Computed values

[r²SCAN] tetragonal In2GeS (I-42d): κ_lat along the a axis at 300 K from the phonon Boltzmann equation in r2SCAN = 8.16 W/m-K, phonon thermal conductivity along b at 300 K from r²SCAN Boltzmann transport calculations = 8.16 W/m-K, c-axis lattice thermal conductivity at 300 K from the Boltzmann transport equation with r2SCAN = 7.86 W/m-K, MFP below which phonons contribute 50% of κ_lat at 300 K (r²SCAN, BTE) = 121.1 nm, isotropic average of the lattice thermal conductivity tensor at 300 K without isotopic disorder (phonon Boltzmann equation, r2SCAN meta-GGA) = 8.16 W/m-K, 4ph scattering rate Γ_4ph normalised by the total rate for heat-carrying modes at 300 K (BTE with r2SCAN force constants) = 19.7 %
[r²SCAN] MgGeP2 (I-42d): κ_lat along the a axis at 300 K from the phonon Boltzmann equation in r2SCAN = 22.57 W/m-K, phonon thermal conductivity along b at 300 K from r²SCAN Boltzmann transport calculations = 22.57 W/m-K, c-axis lattice thermal conductivity at 300 K from the Boltzmann transport equation with r2SCAN = 25.86 W/m-K, MFP below which phonons contribute 50% of κ_lat at 300 K (r²SCAN, BTE) = 197.0 nm, isotropic average of the lattice thermal conductivity tensor at 300 K without isotopic disorder (phonon Boltzmann equation, r2SCAN meta-GGA) = 24.99 W/m-K, 4ph scattering rate Γ_4ph normalised by the total rate for heat-carrying modes at 300 K (BTE with r2SCAN force constants) = 6.4 %
[r²SCAN] tetragonal copper magnesium aluminum oxide (CuMg30AlO32) (P4/mmm): κ_lat along the a axis at 300 K from the phonon Boltzmann equation in r2SCAN = 20.41 W/m-K, phonon thermal conductivity along b at 300 K from r²SCAN Boltzmann transport calculations = 20.41 W/m-K, c-axis lattice thermal conductivity at 300 K from the Boltzmann transport equation with r2SCAN = 20.10 W/m-K, MFP below which phonons contribute 50% of κ_lat at 300 K (r²SCAN, BTE) = 98.4 nm, isotropic average of the lattice thermal conductivity tensor at 300 K without isotopic disorder (phonon Boltzmann equation, r2SCAN meta-GGA) = 21.00 W/m-K, 4ph scattering rate Γ_4ph normalised by the total rate for heat-carrying modes at 300 K (BTE with r2SCAN force constants) = 6.7 %
[r²SCAN] scheelite-type MoSrO4: κ_lat along the a axis at 300 K from the phonon Boltzmann equation in r2SCAN = 3.89 W/m-K, phonon thermal conductivity along b at 300 K from r²SCAN Boltzmann transport calculations = 3.89 W/m-K, c-axis lattice thermal conductivity at 300 K from the Boltzmann transport equation with r2SCAN = 3.32 W/m-K, MFP below which phonons contribute 50% of κ_lat at 300 K (r²SCAN, BTE) = 16.5 nm, isotropic average of the lattice thermal conductivity tensor at 300 K without isotopic disorder (phonon Boltzmann equation, r2SCAN meta-GGA) = 3.76 W/m-K, 4ph scattering rate Γ_4ph normalised by the total rate for heat-carrying modes at 300 K (BTE with r2SCAN force constants) = 7.8 %; vs lab value: thermal conductivity 4.04 W/(m K) (in the basal plane, 295 K, quoted from Flournoy and Brixner 1965), thermal conductivity 4.16 W/(m K) (along c, 295 K, quoted from Flournoy and Brixner 1965)
[r²SCAN] orthorhombic Sr2GeS4 (Ama2): κ_lat along the a axis at 300 K from the phonon Boltzmann equation in r2SCAN = 0.56 W/m-K, phonon thermal conductivity along b at 300 K from r²SCAN Boltzmann transport calculations = 0.57 W/m-K, c-axis lattice thermal conductivity at 300 K from the Boltzmann transport equation with r2SCAN = 0.60 W/m-K, MFP below which phonons contribute 50% of κ_lat at 300 K (r²SCAN, BTE) = 4.0 nm, isotropic average of the lattice thermal conductivity tensor at 300 K without isotopic disorder (phonon Boltzmann equation, r2SCAN meta-GGA) = 0.58 W/m-K, 4ph scattering rate Γ_4ph normalised by the total rate for heat-carrying modes at 300 K (BTE with r2SCAN force constants) = 18.8 %
[r²SCAN] double perovskite NbScBa2O6 (Fm-3m): κ_lat along the a axis at 300 K from the phonon Boltzmann equation in r2SCAN = 6.93 W/m-K, phonon thermal conductivity along b at 300 K from r²SCAN Boltzmann transport calculations = 6.93 W/m-K, c-axis lattice thermal conductivity at 300 K from the Boltzmann transport equation with r2SCAN = 6.93 W/m-K, MFP below which phonons contribute 50% of κ_lat at 300 K (r²SCAN, BTE) = 14.1 nm, isotropic average of the lattice thermal conductivity tensor at 300 K without isotopic disorder (phonon Boltzmann equation, r2SCAN meta-GGA) = 6.95 W/m-K, 4ph scattering rate Γ_4ph normalised by the total rate for heat-carrying modes at 300 K (BTE with r2SCAN force constants) = 8.4 %
[r2SCAN+rVV10] orthorhombic strontium scandium sulfide (SrSc2S4) (Pnma): κ_lat along the a axis at 300 K from the phonon Boltzmann equation in r2SCAN = 3.11 W/m-K, phonon thermal conductivity along b at 300 K from r²SCAN Boltzmann transport calculations = 6.51 W/m-K, c-axis lattice thermal conductivity at 300 K from the Boltzmann transport equation with r2SCAN = 3.01 W/m-K, MFP below which phonons contribute 50% of κ_lat at 300 K (r²SCAN, BTE) = 26.8 nm, isotropic average of the lattice thermal conductivity tensor at 300 K without isotopic disorder (phonon Boltzmann equation, r2SCAN meta-GGA) = 4.24 W/m-K, 4ph scattering rate Γ_4ph normalised by the total rate for heat-carrying modes at 300 K (BTE with r2SCAN force constants) = 5.2 %
[r2SCAN+rVV10] chalcopyrite CdSnAs2 (I-42d) (remark: without scattering by electrons): κ_lat along the a axis at 300 K from the phonon Boltzmann equation in r2SCAN = 8.13 W/m-K, phonon thermal conductivity along b at 300 K from r²SCAN Boltzmann transport calculations = 8.13 W/m-K, c-axis lattice thermal conductivity at 300 K from the Boltzmann transport equation with r2SCAN = 8.06 W/m-K, isotropic average of the lattice thermal conductivity tensor at 300 K without isotopic disorder (phonon Boltzmann equation, r2SCAN meta-GGA) = 8.21 W/m-K, LTC in the direction of easiest heat flow at 300 K from the phonon Boltzmann equation at the r2SCAN level = 8.13 W/m-K; vs lab value: thermal conductivity 4 W/(m K) (chalcopyrite, 300 K), thermal conductivity 4 W/(m K) (298 K)
[r²SCAN] Ga8O5(BO4)(BO3)3 (Cm): κ_lat along the a axis at 300 K from the phonon Boltzmann equation in r2SCAN = 4.75 W/m-K, phonon thermal conductivity along b at 300 K from r²SCAN Boltzmann transport calculations = 7.35 W/m-K, c-axis lattice thermal conductivity at 300 K from the Boltzmann transport equation with r2SCAN = 4.39 W/m-K, MFP below which phonons contribute 50% of κ_lat at 300 K (r²SCAN, BTE) = 53.1 nm, isotropic average of the lattice thermal conductivity tensor at 300 K without isotopic disorder (phonon Boltzmann equation, r2SCAN meta-GGA) = 5.40 W/m-K, 4ph scattering rate Γ_4ph normalised by the total rate for heat-carrying modes at 300 K (BTE with r2SCAN force constants) = 7.0 %
[r²SCAN] Rb2PtC2 (P-3m1): κ_lat along the a axis at 300 K from the phonon Boltzmann equation in r2SCAN = 1.44 W/m-K, phonon thermal conductivity along b at 300 K from r²SCAN Boltzmann transport calculations = 1.44 W/m-K, c-axis lattice thermal conductivity at 300 K from the Boltzmann transport equation with r2SCAN = 16.56 W/m-K, MFP below which phonons contribute 50% of κ_lat at 300 K (r²SCAN, BTE) = 17.9 nm, isotropic average of the lattice thermal conductivity tensor at 300 K without isotopic disorder (phonon Boltzmann equation, r2SCAN meta-GGA) = 6.51 W/m-K, 4ph scattering rate Γ_4ph normalised by the total rate for heat-carrying modes at 300 K (BTE with r2SCAN force constants) = 19.2 %
[r²SCAN] Ba3Ta2O7 (I4/mmm) (remark: without scattering by electrons; metallic, and in good metals electrons carry most of the heat; the lattice part leaves out scattering by electrons, so may be too high): κ_lat along the a axis at 300 K from the phonon Boltzmann equation in r2SCAN = 9.34 W/m-K, phonon thermal conductivity along b at 300 K from r²SCAN Boltzmann transport calculations = 9.34 W/m-K, c-axis lattice thermal conductivity at 300 K from the Boltzmann transport equation with r2SCAN = 3.82 W/m-K, isotropic average of the lattice thermal conductivity tensor at 300 K without isotopic disorder (phonon Boltzmann equation, r2SCAN meta-GGA) = 7.53 W/m-K, LTC in the direction of easiest heat flow at 300 K from the phonon Boltzmann equation at the r2SCAN level = 9.34 W/m-K
[r2SCAN+rVV10] half-Heusler BiPdNd: κ_lat along the a axis at 300 K from the phonon Boltzmann equation in r2SCAN = 5.25 W/m-K, phonon thermal conductivity along b at 300 K from r²SCAN Boltzmann transport calculations = 5.25 W/m-K, c-axis lattice thermal conductivity at 300 K from the Boltzmann transport equation with r2SCAN = 5.25 W/m-K, MFP below which phonons contribute 50% of κ_lat at 300 K (r²SCAN, BTE) = 28.6 nm, isotropic average of the lattice thermal conductivity tensor at 300 K without isotopic disorder (phonon Boltzmann equation, r2SCAN meta-GGA) = 5.32 W/m-K, 4ph scattering rate Γ_4ph normalised by the total rate for heat-carrying modes at 300 K (BTE with r2SCAN force constants) = 8.5 %
[r²SCAN] cubic Zn2Ge3O8 (P4332): κ_lat along the a axis at 300 K from the phonon Boltzmann equation in r2SCAN = 10.97 W/m-K, phonon thermal conductivity along b at 300 K from r²SCAN Boltzmann transport calculations = 10.97 W/m-K, c-axis lattice thermal conductivity at 300 K from the Boltzmann transport equation with r2SCAN = 10.97 W/m-K, MFP below which phonons contribute 50% of κ_lat at 300 K (r²SCAN, BTE) = 146.9 nm, isotropic average of the lattice thermal conductivity tensor at 300 K without isotopic disorder (phonon Boltzmann equation, r2SCAN meta-GGA) = 11.10 W/m-K, 4ph scattering rate Γ_4ph normalised by the total rate for heat-carrying modes at 300 K (BTE with r2SCAN force constants) = 3.0 %
[r²SCAN] Mn4RhS8 (C2/m) (remark: without scattering by electrons or spins): κ_lat along the a axis at 300 K from the phonon Boltzmann equation in r2SCAN = 5.15 W/m-K, phonon thermal conductivity along b at 300 K from r²SCAN Boltzmann transport calculations = 6.58 W/m-K, c-axis lattice thermal conductivity at 300 K from the Boltzmann transport equation with r2SCAN = 5.30 W/m-K, isotropic average of the lattice thermal conductivity tensor at 300 K without isotopic disorder (phonon Boltzmann equation, r2SCAN meta-GGA) = 5.43 W/m-K, LTC in the direction of easiest heat flow at 300 K from the phonon Boltzmann equation at the r2SCAN level = 6.58 W/m-K
[r2SCAN+rVV10] gallium phosphide (GaP): κ_lat along the a axis at 300 K from the phonon Boltzmann equation in r2SCAN = 106.37 W/m-K, phonon thermal conductivity along b at 300 K from r²SCAN Boltzmann transport calculations = 106.37 W/m-K, c-axis lattice thermal conductivity at 300 K from the Boltzmann transport equation with r2SCAN = 106.37 W/m-K, MFP below which phonons contribute 50% of κ_lat at 300 K (r²SCAN, BTE) = 718.1 nm, isotropic average of the lattice thermal conductivity tensor at 300 K without isotopic disorder (phonon Boltzmann equation, r2SCAN meta-GGA) = 118.70 W/m-K, 4ph scattering rate Γ_4ph normalised by the total rate for heat-carrying modes at 300 K (BTE with r2SCAN force constants) = 16.0 %; vs lab value: thermal conductivity 0.77 W/(cm K) (300 K, n-type), thermal conductivity 75.2 W/(m K) (cubic, 298 K)
[r²SCAN] TiSn2O4 (P42/mbc): κ_lat along the a axis at 300 K from the phonon Boltzmann equation in r2SCAN = 2.14 W/m-K, phonon thermal conductivity along b at 300 K from r²SCAN Boltzmann transport calculations = 2.14 W/m-K, c-axis lattice thermal conductivity at 300 K from the Boltzmann transport equation with r2SCAN = 5.74 W/m-K, MFP below which phonons contribute 50% of κ_lat at 300 K (r²SCAN, BTE) = 24.7 nm, isotropic average of the lattice thermal conductivity tensor at 300 K without isotopic disorder (phonon Boltzmann equation, r2SCAN meta-GGA) = 3.38 W/m-K, 4ph scattering rate Γ_4ph normalised by the total rate for heat-carrying modes at 300 K (BTE with r2SCAN force constants) = 13.1 %